DFT results

yttrium silicide (YSi2) [P6/mmm], +3% biaxial strain in the (0001) plane
functional: DFT-LDA
average volume per atom: 19 Å^3/atom
measured: unstrained YSi2 (P6/mmm): volume = 17.71 Å³/atom (diffraction)